pyrochlore Yb$_2$Ti$_2$O$_7$
functional: DFT (PBEsol)
c$_{33}$: 332 GPa
c$_{44}$: 93.4 GPa
c$_{66}$: 93.4 GPa

cubic Mg$_2$Ge
functional: r2SCAN+D4
c$_{33}$: 126 GPa
c$_{44}$: 49.7 GPa
c$_{66}$: 49.7 GPa
measured: C44 47 GPa (single crystal, 298 K, adiabatic)

pyrite-type NiS$_2$
functional: BLYP
c$_{33}$: 110 GPa
c$_{44}$: 49.5 GPa
c$_{66}$: 49.5 GPa

benitoite (BaTiSi$_3$O$_9$)
functional: optB86b-vdW
c$_{33}$: 211 GPa
c$_{44}$: 54.5 GPa
c$_{66}$: 59.3 GPa

L12-ordered CoPt$_3$
functional: HSEsol
c$_{33}$: 343 GPa
c$_{44}$: 128 GPa
c$_{66}$: 128 GPa
measured: C44 102 GPa (L12 ordered (Cu3Au type), single crystal, 300 K, inelastic neutron scattering)

cubic GaAs
functional: OFR2
c$_{33}$: 116 GPa
c$_{44}$: 57.5 GPa
c$_{66}$: 57.5 GPa
measured: C44 59.4 GPa (zincblende, single crystal, pure)

AlB2-type CrB2 [P6/mmm]
functional: optB88-vdW
c$_{33}$: 429 GPa
c$_{44}$: 137 GPa
c$_{66}$: 233 GPa
measured: C33 343.3 GPa (single crystal, 300 K, rectangular parallelepiped resonance), C44 143.1 GPa (single crystal, 300 K, rectangular parallelepiped resonance), C66 233.2 GPa (single crystal, 300 K, rectangular parallelepiped resonance)

Al1 B1 O4 Pb1 [Pnma]
functional: DFT-LDA
c$_{33}$: 162 GPa
c$_{44}$: 95.0 GPa
c$_{66}$: 61.4 GPa

F3 Mn1 Na1 [Pnma]
functional: optB88-vdW
c$_{33}$: 91.4 GPa
c$_{44}$: 20.7 GPa
c$_{66}$: 26.4 GPa

δ′-LiAl3 [Pm-3m]
functional: SCAN
c$_{33}$: 149 GPa
c$_{44}$: 42.6 GPa
c$_{66}$: 42.6 GPa

smithsonite (ZnCO$_3$) [R$\bar{3}$c]
functional: optB86b-vdW
c$_{33}$: 153 GPa
c$_{44}$: 42.7 GPa
c$_{66}$: 69.8 GPa

hcp Re
functional: r2SCAN+D3
c$_{33}$: 728 GPa
c$_{44}$: 162 GPa
c$_{66}$: 182 GPa
measured: C33 683 GPa (hcp), C44 168.5 GPa (hcp, single crystal, lowest temperature with data), C66 171.4 GPa (hexagonal, single crystal, 298 K)

huebnerite manganese(II) tungstate
functional: HSE06 hybrid DFT
c$_{33}$: 269 GPa
c$_{44}$: 61.3 GPa
c$_{66}$: 24.8 GPa

fluorite-type SrCl$_2$ [Fm$\bar{3}$m]
functional: BLYP
c$_{33}$: 63.1 GPa
c$_{44}$: 7.3 GPa
c$_{66}$: 7.3 GPa
measured: C44 9.72 GPa (195 K, ultrasonic pulse echo)

xenotime HoPO$_4$
functional: revPBE
c$_{33}$: 343 GPa
c$_{44}$: 68.0 GPa
c$_{66}$: 19.7 GPa

half-Heusler TiCoSb [F$\bar{4}$3m]
functional: rVV10
c$_{33}$: 248 GPa
c$_{44}$: 65.7 GPa
c$_{66}$: 65.7 GPa

orthorhombic CaSnO$_3$
functional: BLYP
c$_{33}$: 225 GPa
c$_{44}$: 66.1 GPa
c$_{66}$: 82.2 GPa

rhombohedral Bi$_2$Te$_3$ [R$\bar{3}$m]
functional: revPBE+D3
c$_{33}$: 56.9 GPa
c$_{44}$: 42.3 GPa
c$_{66}$: 31.0 GPa
measured: C33 47.7 GPa (280 K, ultrasound), C44 25 GPa (Brillouin scattering near the c axis), C66 23.35 GPa (single crystal, 300 K, sound velocity)

Cl1 Cr1 O1 [Pmmn]
functional: revPBE+D3
c$_{33}$: 32.5 GPa
c$_{44}$: 15.9 GPa
c$_{66}$: 44.9 GPa

spinel FeCr$_2$O$_4$
functional: BEEF-vdW
c$_{33}$: 209 GPa
c$_{44}$: 83.6 GPa
c$_{66}$: 83.6 GPa
measured: C44 116.7 GPa (chromite, single crystal, 298 K)

layered lithium cobaltate
functional: LAK
c$_{33}$: 235 GPa
c$_{44}$: 58.9 GPa
c$_{66}$: 148 GPa

cubic perovskite SrTiO$_3$
functional: PBE+D3
c$_{33}$: 335 GPa
c$_{44}$: 113 GPa
c$_{66}$: 113 GPa
measured: C44 120.8 GPa (cubic perovskite, single crystal, 295 K, resonant ultrasound spectroscopy)

carobbiite (KF)
functional: LAK
c$_{33}$: 94.4 GPa
c$_{44}$: 12.2 GPa
c$_{66}$: 12.2 GPa
measured: C44 12.3 GPa (rocksalt, low-temperature limit)

γ'-MoC [P6$_3$/mmc]
functional: vdW-DF3-opt2
c$_{33}$: 485 GPa
c$_{44}$: 174 GPa
c$_{66}$: 178 GPa